Computed values

Compound; Space group; lab value; Theory; Volume [Å³/atom]
Pd2KP; P4/nmm, tetragonal; -; r2SCAN; 23.2
cubic SnRbBr3; -; -; r²SCAN+rVV10; 38.1
WSnBa2O6; R3, rhombohedral; -; r2SCAN; 16.9
Gd6S11; C2, monoclinic; -; PBE; 21.8
FeNiN; P4/mmm, tetragonal; -; PBE; 9.6
Si2IBr4; P-1; -; r²SCAN+D3; 35.6
Cs2LiMnO4; Pmn21; -; r²SCAN+U; 18.1
RbOH·H2O; Cmc2_1, orthorhombic; -; r²SCAN+rVV10; 11.5
BeBa2O3; Cmcm, orthorhombic; -; r2SCAN; 16.0
CrLi3O4; Pmn2_1, orthorhombic; -; r²SCAN+U; 10.4
4H-BaCrO3; P63/mmc; -; r2SCAN; 12.8
Co3Ni3O8; R-3m, rhombohedral; -; r²SCAN+U; 9.7
Ni2MoWP4; P-6m2, hexagonal; -; r2SCAN; 13.4
ZnSr2N2; I4/mmm, tetragonal; volume 19.24 Å³/atom (diffraction); r2SCAN; 19.0
AlCuLi4S4; P2_1/m, monoclinic; -; PBE; 16.4
Li3LuF6; R3; -; r2SCAN; 10.7
BiCuOSe; P4/nmm; -; HSE06; 17.3
Co2TiGd5; I4/mcm, tetragonal; -; PBE; 24.9
V2ReO6; P42/mnm; -; r2SCAN; 10.3
Cu2Eu3P2N; R-3m, rhombohedral; -; r2SCAN; 18.8
VCsF3; P6_3/mmc, hexagonal; -; HSE06; 19.1
ordered Rb0.2Li0.8Br; I-4, tetragonal; -; r2SCAN; 28.9
Al4Ga2O9; P-3c1, trigonal; -; r2SCAN; 8.9
Ca2PdSn; Fm-3m; -; PBE; 25.3
RbKIBr; Pmmn; -; PBE; 55.0
In3Cd2Co2Sc4; P2/m, monoclinic; -; r2SCAN; 20.3
Co2O2(SO4)·3H2O; Cc, monoclinic; -; r²SCAN+rVV10; 8.2
BaRh6As4; I4/mmm; -; r2SCAN; 18.1
TcTaP; Pnma, orthorhombic; -; r2SCAN; 14.3
CuSrOCl2; C2/c, monoclinic; -; r2SCAN; 24.3
AuAg2Cs3; Immm, orthorhombic; -; PBE; 55.6
CuNaC2; P4/mmm, tetragonal; -; r2SCAN; 17.1